| compound | space group | system | measured | method | remark | result |
|---|---|---|---|---|---|---|
| NbVSe4 | Pmma | - | - | BLYP | - | net moment 0.31 μB/atom |
| Al4PAsSb2 | Cm | - | - | DFT-r2SCAN | - | lowest optical phonon at the zone centre (negative if imaginary) 63.30 cm⁻¹ |
| KNaCl2 | P-3m1 | -0.75% biaxial strain in the (0001) plane | - | DFT (LDA) | - | hole mass (harmonic mean over directions) 1.188 m_e; energy relative to the unstrained cell 0.651 meV/atom; mean in-plane stress, positive in tension -0.373 GPa |
| Co2OTe | P21/m | - | - | SevenNet-0 (machine-learned potential) | doubtful | lowest optical phonon at the zone centre (negative if imaginary) -74.45 cm⁻¹ |
| VTi3O8 | C2/m | - | - | WC | - | volume 10.2 Å³/atom |
| AlMgNaO3 | C2/c | - | - | MACE-MPA-0 (machine-learned potential) | - | volume 12.0 Å³/atom |
| Ni4CoGd | Cmmm | [100] axis strained uniaxially by +1.5% | - | DFT-PBEsol | - | net moment 1.61 μB/atom |
| NbLaO4 | Cmmm | - | NbLaO4 (monoclinic, C2/c): density 5.906 g/cm³ (powder, X-ray density, XRD unit cell) | DFT-PBE | - | density 5.469 g/cm³; mean distance to the nearest neighbour 2.062 Å; lattice constant a 7.261 Å; lattice constant b 7.472 Å; lattice constant c 3.311 Å; mean distance from the La site to its 6 nearest neighbours 2.397 Å |
| WMoSe4 | P-6m2 | +1.5% biaxial strain in the (0001) plane, other dimensions held | Mo0.5W0.5Se2 (monolayer, P63/mmc): optical gap 1.63 eV (monolayer, 12 K, photoluminescence) | GW (G₀W₀@PBE) | - | theoretical band gap 1.19 eV |
| AuMnS2 | R-3m | - | - | PET-OMat-S (machine-learned potential) | - | volume 17.8 Å³/atom |
| Ni6PtFe | Pmm2 | (001) plane strained biaxially by +1.5% | - | PET-OMat-S (machine-learned potential) | - | volume 11.8 Å³/atom |
| CuAu-ordered GaP0.5As0.5 | P-4m2 | - | - | DFT-r2SCAN | - | elastic Debye temperature 409.7 K |
| spinel Ni3O4 | - | (001) plane strained biaxially by +2% | - | DFT-PBEsol | - | density 6.134 g/cm³; mean distance to the nearest neighbour 1.895 Å; shortest distance from O to its first shell of neighbours 1.889 Å; longest distance from O to its first shell of neighbours 1.941 Å; strain normal to the (001) plane -2.713 % |
| AlGa2ScN4 | P-42m | - | - | DFT-PBE | - | mean electron mass 0.28 m_e |
| IrLaRbO4 | I4mm | - | - | DFT-PBE | - | volume 14.5 Å³/atom |
| ZrN | P63/mmc | - | - | DFT-PBE | - | elastic constant C44 113.0 GPa |